Formula	Space group	Case	Theory	Result	experiment
NaInO2	R-3m	+3.6% biaxial strain in the (0001) plane	AM05	strain-induced change in total energy 24.41 meV/atom; mean in-plane stress σ$_∥$ (positive = tensile) 8.422 GPa	-
fcc Al	-	ε$_{biax}$ = +1.6% in the (111) plane	r²SCAN	volume per atom 16 Å³/atom	unstrained Al (Fm-3m): volume = 16.41 Å³/atom (diffraction)